Simulation summary

Task: estimate the LDA result for a sheet of Bi2Te2Se (space group R-3m) (1 layer).
Answer: calculated energy band gap 0.80 eV
Experimentally, bulk Bi2Te2Se (R-3m) has a band gap of 0.3 eV.

Q: What does GGA-PBEsol give for zinc-blende SnGe?
A: The a-axis length is 6.109 Å, the theoretical density is 5.575 g/cm3, the mean nearest-neighbor separation is 2.645 Å and the shortest distance between non-H atoms is 2.645 Å.

Task: estimate the MACE-MPA-0 (machine-learned potential) result for MgHf2O5 (space group Cmcm).
Answer: lowest optical phonon frequency at Γ (imaginary shown as negative) 61.41 1/cm

Task: estimate the PBE+D3 result for a nanosheet of 10H-PbI₂ (3 layers).
Answer: electron affinity (EA) 3.93 eV

Task: estimate the LDA result for the (11-20) surface of CdHgSTe (space group P3m1) (6.5 Å film).
Answer: electron affinity (EA) 4.39 eV

Q: What does GGA-PBE give for Al₂GaNi₂ (space group P3m1) (remark: doubtful: it includes the strain energy of another functional's geometry)?
A: The formation enthalpy is -0.54 eV per atom.

Task: estimate the GGA-PBE result for the neutral Va(Mg) defect in ReMgSr₂O₆ (space group Fm-3m) (40-atom cell, from the pure elements) (remark: doubtful).
Answer: formation energy 3.97 eV

Task: estimate the GGA-PBE result for a sheet of HfSe2.
Answer: calculated energy band gap 0.63 eV

Q: What does GGA-PBE give for the (010) surface plane of TiO₂ (space group Pnma) (3.8 Å film)?
A: The mean nearest-neighbor separation is 1.823 Å, the distance between the top and bottom atomic planes of the slab is 2.351 Å and the minimum interatomic distance is 1.818 Å.

Task: estimate the GGA-PBEsol result for the (100) surface plane of Ga₂NAs (space group Pmn2₁) (5.4 Å film).
Answer: specific surface energy 0.80 J/m2

Q: What does LDA give for the (100) surface plane of Ge₃Si₂C (space group Imm2) (7.3 Å film)?
A: The calculated energy band gap is 0.00 eV.

Q: What does RPBE give for the (100) surface of SnO2 (space group P42/nmc) (10.8 Å film)?
A: The E_vac − E_VBM is 6.51 eV.
In experiments on SnO2 (P42/mnm), the ionisation energy is 8.6 eV.

Task: estimate the PET-OMAD-S (machine-learned potential) result for a neutral Ta vacancy in α-Ta2C (space group P-3m1) (under -1.5% of biaxial strain in the (0001) plane, 27-atom cell, C-rich).
Answer: formation energy 3.55 eV

Q: What does GGA-PBEsol give for the Y(Gd) defect (site 2 of 2) in C-type Gd₂O₃ (1 in 16)?
A: The a-axis length is 10.71 Å, the mean dopant–neighbour distance over the 6 closest atoms is 2.280 Å and the ΔV/V (per-atom volumes) is -0.304 %.

Q: What does LDA give for the (11-20) surface plane of Al₂GaPAs₂ (space group P3m1) (4.0 Å film)?
A: The E_vac − E_VBM is 5.81 eV.

Q: What does HSE06@PBE give for the (001) surface plane of antipolar orthorhombic HfO₂ (5.0 Å film)?
A: The calculated energy band gap is 4.97 eV.
As measured, bulk HfO2 (phase not stated) has a band gap of 5.8 eV (approximate).

Task: estimate the r²SCAN result for Ge4Bi3SbTe10 (space group Pm) (remark: doubtful: the gap is so narrow that the bands may be inverted).
Answer: harmonic average of the effective mass of holes over crystal directions 0.203 m₀

Q: What does GGA-PBE give for the (110) surface of Nb (space group Im-3m) (4.7 Å film)?
A: The work function Φ is 4.43 eV.
In the lab, the (110) surface of Nb (Im-3m) shows a work function of 4.33 eV ((110) face, photoelectric).

Q: What does r2SCAN+SOC give for the (100) surface plane of Pb₂Ru (space group P4₂/mnm) (10.1 Å film)?
A: The average DOS within approximately ±0.2 eV of the Fermi level is 0.637 states/eV per atom.

Q: What does WC give for the (110) surface of LaPtGe (space group I41md) (6.1 Å film)?
A: The work function Φ is 3.57 eV.

Task: estimate the revTPSS result for the N(O) defect (next to 2 Al and 2 Hf) in TiHfAl₄O₁₀ (space group Amm2) (10% N).
Answer: calculated maximum gap around the Fermi energy 2.031 eV and calculated energy separation between the highest filled and lowest empty states 0.000 eV

Task: estimate the PET-OMat-S (machine-learned potential) result for Pb₂Na₃ (space group C2/m).
Answer: G_Hill 7.74 GPa, Hill-averaged Young's modulus 20.08 GPa, isotropic Poisson ratio (VRH) 0.298, polycrystalline longitudinal sound velocity 2.300 km s⁻¹, speed of sound (shear waves, polycrystal) 1.234 km s⁻¹ and θ_D^el 129.8 K

Q: What does GGA-PBEsol give for the Si(Ga) defect in GaAg₂Li (space group Fm-3m) (1 in 8)?
A: The energy of substitution is 0.46 eV.

Q: What does GGA-PBEsol give for AlGaO₃ (space group R32)?
A: The calculated energy band gap is 3.69 eV.
Experimentally, AlGaO3 (alloy, R-3c) has a band gap of 6.45 eV (film, XPS energy-loss onset).

Q: What does GGA-PBEsol give for Eu substituting for Lu (site 2 of 2) in Lu2NbVO8 (space group I-4) (1 in 4)?
A: The total magnetization of the cell is 6 μB and the highest spin magnetic moment among all atomic sites is 5.936 μB.

Q: What does GGA-PBE give for a nanosheet of Ga₆SeS₅ (remark: doubtful: the cell and its end members may not have kept one structure)?
A: The mixing energy relative to isostructural GaSe and GaS sheets is 1.755 meV atom⁻¹.

Q: What does rSCAN give for a nanosheet of NbSSe (remark: doubtful)?
A: The work function Φ is 5.51 eV.

Task: estimate the r²SCAN result for the (0001) surface plane of hcp Pb (14.6 Å film).
Answer: work function Φ 3.82 eV
Measurements on Pb (Fm-3m) find a work function of 4.14 eV (photoelectric).

Task: estimate the r²SCAN result for Zn₃CaF₈ (space group Pm-3m).
Answer: atomic volume 11.1 Å3/atom

Q: What does GGA-PBE give for the Sb(Sn) defect in SnSi₃C₂Ge₂ (space group P3m1) (1 in 4) (remark: doubtful: it includes the strain energy of another functional's geometry)?
A: The energy of substitution is 1.32 eV.

Q: What does GGA-PBEsol give for the (111) surface plane of Co₃Fe (space group Pm-3m) (8.0 Å film)?
A: The work function Φ is 5.16 eV.

Task: estimate the GGA-PBEsol result for the Al(Cd) defect in a sheet of CdI₂ (under +2.25% of biaxial strain in its plane, 14.3% Al).
Answer: highest spin magnetic moment among all atomic sites 0.212 μB